First-principles data

Within HSE, cobalt monosilicide (CoSi) (Pnma, no. 62) (-2.4% biaxial strain in the (001) plane) is found to have a theoretical band gap E_g of 0.00 eV.
Within MACE-MPA-0 (machine-learned potential), BaPdBiO6 (P312) (remark: without LO-TO splitting) is found to have a highest Γ-point phonon frequency of 550 cm^-1.
Within r²SCAN+rVV10, CoIrNi2Cu8 intermetallic (I4/mmm, no. 139) is found to have an electronic DOS in a window of about ±0.4 eV centered on the Fermi energy of 0.650 states/eV per atom, a max. atomic spin moment m_s of 2.101 Bohr magnetons and an energy of mixing ΔE_mix (reference states: IrNiCu4 and CoNiCu4, both in space group P4/mmm) of -25.61 meV/atom.
Within HSE12s, Mg4GeTe3S2 (Cm, no. 8) (on the lattice of Mg4GeSe3S2) is found to have a theoretical band gap E_g of 0.65 eV.
indium aluminum antimonide (In6AlSb7) (I-4m2, no. 119) was studied in r²SCAN, where its D_calc equals 5.419 g/cm3, its ⟨d_NN⟩ equals 2.806 Å, its a equals 4.599 Å, its c-axis length equals 45.43 Å and its ⟨d⟩ from the Sb site to its 4 NNs equals 2.815 Å.
Within GGA-PBEsol, Hf2GeSiO8 (C2/m, no. 12) is found to have a polycrystalline shear modulus in the Voigt-Reuss-Hill approximation of 123.9 GPa, a polycrystalline Young's modulus (Hill) of 316.7 GPa, a Voigt-Reuss-Hill Poisson ratio ν_VRH of 0.278, a longitudinal sound velocity v_l (polycrystalline) of 7.247 km s⁻¹ and an aggregate shear-wave velocity V_S of 4.017 km s⁻¹.
NbNiSi (Imma) was studied in rev-vdW-DF2, where its electronic DOS in a window of about ±0.2 eV centered on the Fermi energy equals 0.685 states/eV per atom.
Ag2ZnGeSeTe3 (Cm) was studied in r²SCAN (remark: without LO-TO splitting), where its highest Γ-point phonon frequency equals 236 cm^-1.
As measured, unstrained MgMoN2 (P63/mmc) has a volume of 9.68 Å³/atom (298 K, diffraction). layered hexagonal MgMoN2 (-4.5% biaxial strain in the (10-10) plane) was studied in optB88-vdW, where its volume per atom equals 9.1 Å³ per atom.
In the lab, unstrained GeTe (R3m) shows a = 4.173, c = 10.691 Å (300 K, diffraction) and a density of 6.14 g/cm³. Within r²SCAN, alpha-germanium(II) telluride (R3m, no. 160) (+1% biaxial strain in the (0001) plane) is found to have an a of 4.229 Å, a c-axis length of 10.94 Å, a D_calc of 5.888 g/cm3, a ⟨d_NN⟩ of 2.829 Å, a shortest Te–neighbor distance in the first coordination shell of 2.829 Å and a longest Te–neighbour distance in the first coordination sphere of 3.298 Å.
Within PBEsol+D3(BJ), strontium bismuth oxide (SrBi2O4) (R-3m, no. 166) (+1.5% uniaxial strain along [11-20]) is found to have a volume per atom of 18.7 Å³ per atom.
Within r²SCAN, beryllium zinc cadmium telluride (Be2ZnCdTe4) (Pc, no. 7) (remark: doubtful) is found to have a conduction-band effective mass of 0.32 m0.
Within DFT-LDA, cesium palladium hydride (Cs2PdH6) (Fm-3m, no. 225) is found to have a bulk modulus K of 16 GPa.
MgPt2In intermetallic (I4/mmm, no. 139) (-1.5% biaxial strain in the (001) plane) was studied in DFT-LDA, where its electronic DOS in a window of about ±0.2 eV centered on the Fermi energy equals 0.209 states/eV per atom, its avg. Fermi velocity v_F equals 11.46 10⁵ m/s, its E(ε) − E(0) equals 5.440 meV/atom and its average in-plane normal stress (+ tensile, − compressive) equals -3.912 GPa.
rubidium lanthanum chloride (Rb3LaCl6) (C2/m, no. 12) was studied in GGA-PBEsol, where its formation energy equals -2.19 eV per atom.
Sr2OPo (P4/nmm, no. 129) was studied in PET-MAD-S 1.6 (machine-learned potential), where its polycrystalline shear modulus in the Voigt-Reuss-Hill approximation equals 21.61 GPa, its polycrystalline Young's modulus (Hill) equals 56.29 GPa, its elastic constant C11 equals 80.53 GPa, its elastic constant C12 equals 57.44 GPa, its elastic constant C13 equals 18.11 GPa and its elastic constant C33 equals 84.47 GPa.
hafnium germanide (HfGe) (Fm-3m, no. 225) was studied in r²SCAN-L, where its formation energy equals -0.62 eV per atom.
Within r²SCAN+D3(BJ), ordered Ga0.875Al0.125S (P3m1, no. 156) (-1% uniaxial strain along [11-20]) is found to have a mean lateral strain ε_lat of 0.213 %.
Within HSE, ScRuCoIn intermetallic (F-43m, no. 216) is found to have a bulk modulus K of 157 GPa.
Within DD-RSH-CAM, Ag2Ga2S3Te (C2, no. 5) (+3% biaxial strain in the (001) plane, other dimensions held) is found to have a theoretical band gap E_g of 2.07 eV.
Within GGA-PBEsol, MgAg2SnS4 (P-42m) is found to have a lowest zone-centre optic mode frequency (negative when imaginary) of 20.72 cm^-1.
In the lab, KHF2 (α, I4/mcm) shows a density of 2.37 g/cm³ (relative density). potassium acid fluoride (KHF2) (R-3m, no. 166) was studied in r²SCAN, where its a equals 4.057 Å, its c-axis length equals 14.32 Å, its D_calc equals 1.906 g/cm3 and its ⟨d_NN⟩ equals 1.516 Å.
Bi4As2TeSe3 (Cm, no. 8) was studied in HISS, where its theoretical band gap E_g equals 0.51 eV.
Nb2FeMn intermetallic (Fm-3m, no. 225) was studied in HSE (remark: doubtful), where its volume per atom equals 16.4 Å³ per atom.
Pd5Cd intermetallic (P4/mmm, no. 123) was studied in PET-OMat-S (machine-learned potential), where its polycrystalline shear modulus in the Voigt-Reuss-Hill approximation equals 40.41 GPa, its polycrystalline Young's modulus (Hill) equals 110.7 GPa, its elastic constant C11 equals 184.7 GPa, its elastic constant C12 equals 101.1 GPa, its elastic constant C13 equals 135.8 GPa and its elastic constant C33 equals 168.1 GPa.
Y2NiZn intermetallic (Amm2, no. 38) was studied in SevenNet-l3i5 (machine-learned potential), where its lowest zone-centre optic mode frequency (negative when imaginary) equals 79.09 cm^-1.
ordered In0.5Al0.5Sb (R3m, no. 160) (+1.5% biaxial strain in the (0001) plane) was studied in DFT-LDA, where its volume per atom equals 32.0 Å³ per atom.
Within DFT-LDA, cesium mercury lead selenide (Cs2HgPbSe4) (I-4, no. 82) is found to have a harmonic mean of the directional hole effective masses of 0.427 m0, an elastic constant C11 of 49.26 GPa, an elastic constant C12 of 26.32 GPa, an elastic constant C13 of 14.36 GPa and an elastic constant C33 of 23.01 GPa.
thallium lead iodide (Tl2PbI4) (C2/m, no. 12) was studied in HSE, where its theoretical band gap E_g equals 2.67 eV.
Within sX-LDA, YSeI (Pmmn, no. 59) (-3% biaxial strain in the (001) plane) is found to have a theoretical smallest valence-to-conduction band gap at the same k-point of 2.426 eV, an E(ε) − E(0) of 17.07 meV/atom and an average in-plane normal stress (+ tensile, − compressive) of -2.712 GPa.
PtCuPSe2 (Cmc21) was studied in GGA-PBEsol, where its theoretical band gap E_g equals 0.00 eV.
Within GGA-PBEsol, Cs3RbMg4Bi4 intermetallic (I4mm, no. 107) (remark: doubtful) is found to have an average ε_∞ of 9.635 and a static refractive index n(0) averaged over directions of 3.104.